First-principles data

## TbIrPb (P-62m)
r²SCAN results
ΔHf: -0.69 eV per atom

## Hf3GeN (Cmcm)
GGA-PBEsol results
ΔHf: -1.22 eV per atom

## rock-salt MgS (Fm-3m), Ag on Mg's site
the study of a defect in DD-RSH-CAM (with r2SCAN's lattice and size correction) results
DD-RSH-CAM donor ionization energy: 3.77 eV
defect acceptor level above the VBM (DD-RSH-CAM): 1.05 eV
min(ET − EV, EC − ET) for the deepest defect level in DD-RSH-CAM: 1.05 eV

## Sc3As2S (Immm)
GGA-PBEsol results
cell volume per atom: 18.9 Å3/atom

## NiIr2 (Immm), B_i
r²SCAN results
interstitial boron binding energy: -0.59 eV
V(host + one B atom) − V(host): 9.4 Å3
change in total magnetic moment of the cell on adding one B atom: 0.41 μ_B

## PaSc3 (P-6m2)
GGA-PBEsol results
modulus of rigidity (G): 39 GPa
elastic modulus (E): 98 GPa

## TcFe14Co (Cmmm)
r²SCAN results
magnetic moment: 2.38 μB per atom

## RbSmS2 (R-3m), P_S
r2SCAN+rVV10, against HSE06's band edges results
remark: 4f levels left out
depth of the defect's deepest level from the nearer band edge: 1.32 eV
donor ionisation energy (EC − ED): 2.31 eV
depth of the impurity acceptor level above the top of the valence band: 1.32 eV

## luzonite (Cu3AsS4)
r2SCAN+rVV10 results
cell volume per atom: 17.9 Å3/atom
experiment: Cu3AsS4 (Pmn21): volume 18.37 Å³/atom (diffraction)

## V3S4 (P6_3/m)
GGA-PBEsol results
mass per unit volume: 4.20 g/cm^3
decomposition energy ΔEd (compound minus competing phases): -18 meV/atom
electronic DOS g(EF): 0.51 per eV per atom

## Ag3SnTe3 (R-3)
r2SCAN+rVV10 results
magnetic moment: 0.00 μB per atom

## MgZnTi2O6 (R3)
r²SCAN results
mass per unit volume: 4.55 g/cm^3
decomposition energy ΔEd (compound minus competing phases): 4 meV/atom
cohesive energy (E_coh): 5.91 eV per atom

## Gd3InN (Pm-3m)
r²SCAN results
compression modulus: 86 GPa

## Tl3(CO3)F (P63/m)
HSE results
calculated band-gap energy: 3.47 eV

## SrCu2GeS4 (I-42m)
r²SCAN results
surface energy γ of the (001) face with its energetically favored termination: 0.311 J/m²

## Cu2ZnSnSeS3 (P1)
HSE06 with spin-orbit coupling where it matters, averaged at 300 K, over all directions results
avg. mh* at the HSE06 level: 0.71 m_0

## Fe3Ni12Ge (P4/mmm)
r²SCAN results
cell volume per atom: 10.9 Å3/atom

## Ba3AlN3 (P6_3/m)
HSE results
calculated direct gap Eg^dir: 1.20 eV
calculated band gap with SOC: 1.11 eV

## CdInF5 (C2/c)
r²SCAN results
cell volume per atom: 15.7 Å3/atom

## MgGa2SiN4 (Pmn21), (210) surface
r²SCAN results
E_vac − E_VBM (semilocal DFT): 6.12 eV
CBM depth below vacuum (semi-local functional): 2.53 eV

## HfTe2(100) (Fd-3m)
PET-MAD results
ΔE_ads of undissociated H2 (relaxed and computed with an ML potential): -0.16 eV

## TaZn2Al (P4/mmm)
r²SCAN results
cell volume per atom: 14.9 Å3/atom

## SrHfO3 (Pnma), (001) surface
the study of adsorption in HSE06+D4 (starting from r2SCAN's structures) results
H adsorption energy (HSE06+D4): 0.734 eV

## NaYSe2 (R-3m)
r2SCAN+rVV10 results
ΔHf: -2.00 eV per atom

## ScRhTe (F-43m)
r2SCAN+rVV10 results
cell volume per atom: 20.4 Å3/atom

## AgIrTe4 (P2/m)
r2SCAN+rVV10 results
mass per unit volume: 8.47 g/cm^3
decomposition energy ΔEd (compound minus competing phases): 29 meV/atom
cohesive energy (E_coh): 3.61 eV per atom
electronic DOS g(EF): 0.27 per eV per atom

## La3InC (Pm-3m)
r²SCAN results
cell volume per atom: 29.0 Å3/atom

## Cu8Ge3 (C2/m)
r²SCAN results
cell volume per atom: 12.6 Å3/atom

## Zr2TcSi2(201) (P4/mbm)
r²SCAN results
workfunction: 4.27 eV

## Ti3Nb3Sn2 (R32)
r²SCAN results
magnetic moment: 0.21 μB per atom

## BaPd5As2 (I4/mmm)
r²SCAN results
magnetic moment: 0.00 μB per atom

## Mg8Cd8OSe8S7 (Cm)
r²SCAN results
optical dielectric constant calculated with r2SCAN: 4.95